In experiments on unstrained SnS2 (P-3m1), the electronic permittivity is 7.6 (in the basal plane). When 2H-tin disulfide (+2.4% equibiaxial strain in (0001), other strain components zero) is calculated with PBE+D3(BJ) (remark: doubtful), the mean electronic dielectric constant ε∞ is 8.049.
When cubic rubidium cadmium fluoride in #221 (+2.25% [001]/[110] shear strain) is calculated with GGA-PBE, the mean electronic dielectric constant ε∞ is 2.428 and the zero-frequency electronic refractive index (directional average) is 1.558.
We ran GGA-PBEsol on ordered CuBr₀.₅I₀.₅ in #160 (remark: doubtful) and found that its mean electronic dielectric constant ε∞ is 6.811.
We ran GGA-PBEsol on CuAu-type In₀.₅Ga₀.₅P (remark: doubtful) and found that its mean electronic dielectric constant ε∞ is 11.32 and its zero-frequency electronic refractive index (directional average) is 3.364.
When ZrSiC₂ in #156 (-1.6% biaxial strain parallel to (0001)) is calculated with r²SCAN (remark: doubtful), the mean electronic dielectric constant ε∞ is 13.18 and the zero-frequency electronic refractive index (directional average) is 3.631.
When cubic rubidium hexabromostannate (-0.5% biaxial strain parallel to (110)) is calculated with GGA-PBE (remark: doubtful), the mean electronic dielectric constant ε∞ is 3.288 and the zero-frequency electronic refractive index (directional average) is 1.813.
We ran LDA on SrO₂ (strontium peroxide) in #139 and found that its mean electronic dielectric constant ε∞ is 3.364, its zero-frequency electronic refractive index (directional average) is 1.834 and its birefringence n∥ − n⊥ relative to the optic axis is 0.076.
We ran GGA-PBE on ordered GaP₀.₅As₀.₅ in #115 (remark: doubtful) and found that its mean electronic dielectric constant ε∞ is 12.80 and its zero-frequency electronic refractive index (directional average) is 3.578.
Experiment gives KH (Fm-3m) a refractive index of 1.453 (cubic, at 589 nm). We ran GGA-PBEsol on KH in Fm-3m and found that its mean electronic dielectric constant ε∞ is 2.854, its zero-frequency electronic refractive index (directional average) is 1.689 and its birefringence n∥ − n⊥ relative to the optic axis is 0.000.
We ran GGA-PBEsol on PbH₂ (lead dihydride) in #62 (remark: doubtful) and found that its mean electronic dielectric constant ε∞ is 10.51.
In the lab, unstrained HfO2 (phase not stated) shows an electronic permittivity of 4 (refractive index squared). When rutile hafnium oxide (+2.4% [100] uniaxial strain) is calculated with GGA-PBE, the mean electronic dielectric constant ε∞ is 4.698.
When InAlN2 in P3m1 is calculated with AM05 (remark: doubtful), the mean electronic dielectric constant ε∞ is 6.497 and the zero-frequency electronic refractive index (directional average) is 2.549.
Experiment gives unstrained SiO2 (P41212) an electronic permittivity of 2.2 (along c). Experiment gives unstrained SiO2 (α-cristobalite, P41212) a refractive index of 1.484 (at 589.2 nm). Experiment gives unstrained SiO2 (β-cristobalite (low), P41212) a size of the birefringence of 0.003 (at 589 nm). We ran GGA-PBEsol on alpha-cristobalite silica in #92 (+2.4% biaxial strain parallel to (001)) and found that its mean electronic dielectric constant ε∞ is 2.184, its zero-frequency electronic refractive index (directional average) is 1.478 and its birefringence n∥ − n⊥ relative to the optic axis is -0.007.
Experimentally, unstrained ZnO (wurtzite, P63mc) has an electronic permittivity of 3.73 (300 K, square of refractive index). When ZnO (zinc oxide) (+0.5% [0001] uniaxial strain) is calculated with GGA-PBE (remark: doubtful), the mean electronic dielectric constant ε∞ is 5.677.
We ran PBE+D3(BJ) on HfSnSSe3 in P3m1 (remark: doubtful) and found that its mean electronic dielectric constant ε∞ is 10.42 and its zero-frequency electronic refractive index (directional average) is 3.229.
Measurements on unstrained ZnTe (F-43m) find an electronic permittivity of 7.28 (300 K) and a refractive index of 2.79 (at 1000 nm, 298 K). We ran GGA-PBE on ZnTe (zinc telluride) (+1% biaxial strain parallel to (001)) (remark: doubtful) and found that its mean electronic dielectric constant ε∞ is 9.127 and its zero-frequency electronic refractive index (directional average) is 3.021.
We ran GGA-PBE on CuAu-ordered Ga₀.₅Al₀.₅As (-1% biaxial strain parallel to (001)) (remark: doubtful) and found that its mean electronic dielectric constant ε∞ is 11.87 and its zero-frequency electronic refractive index (directional average) is 3.446.
When YSc2InN4 in I-4m2 (-2% uniaxial strain along [001]) is calculated with GGA-PBEsol (remark: doubtful), the mean electronic dielectric constant ε∞ is 10.40 and the zero-frequency electronic refractive index (directional average) is 3.224.
When GeHfO₄ in #186 is calculated with GGA-PBE, the mean electronic dielectric constant ε∞ is 2.296, the zero-frequency electronic refractive index (directional average) is 1.515 and the birefringence n∥ − n⊥ relative to the optic axis is 0.002.
Experiment gives unstrained CdS (hawleyite, F-43m) a refractive index of 2.5 (at 589 nm). Experiment gives unstrained CdS (zincblende, F-43m) an electronic permittivity of 5.27. When hawleyite (cadmium sulfide) (+3% biaxial strain parallel to (001)) is calculated with GGA-PBE (remark: doubtful), the mean electronic dielectric constant ε∞ is 6.332 and the zero-frequency electronic refractive index (directional average) is 2.516.
In the lab, unstrained CdSe (P63mc) shows an electronic permittivity of 6.4 and a refractive index of 2.5 (single crystal, at 10000 nm). When hexagonal cadmium selenide (at the lattice parameters of CdS) is calculated with GGA-PBE (remark: doubtful), the mean electronic dielectric constant ε∞ is 7.326 and the zero-frequency electronic refractive index (directional average) is 2.707.
In the lab, CsBr (Pm-3m) at ambient pressure shows an electronic permittivity of 2.78. We ran GGA-PBEsol on rock-salt cesium bromide (P = 3 GPa) and found that its mean electronic dielectric constant ε∞ is 2.934.
In the lab, GaP (F-43m) shows an electronic permittivity of 9.11 (300 K) and a refractive index of 3.0137 (at 4000 nm, minimum deviation). We ran GGA-PBEsol on GaP (gallium phosphide) and found that its mean electronic dielectric constant ε∞ is 10.64, its zero-frequency electronic refractive index (directional average) is 3.262 and its birefringence n∥ − n⊥ relative to the optic axis is 0.000.
We ran GGA-PBEsol on Cd₄GeSiO₈ in #156 (remark: doubtful) and found that its mean electronic dielectric constant ε∞ is 4.125 and its zero-frequency electronic refractive index (directional average) is 2.031.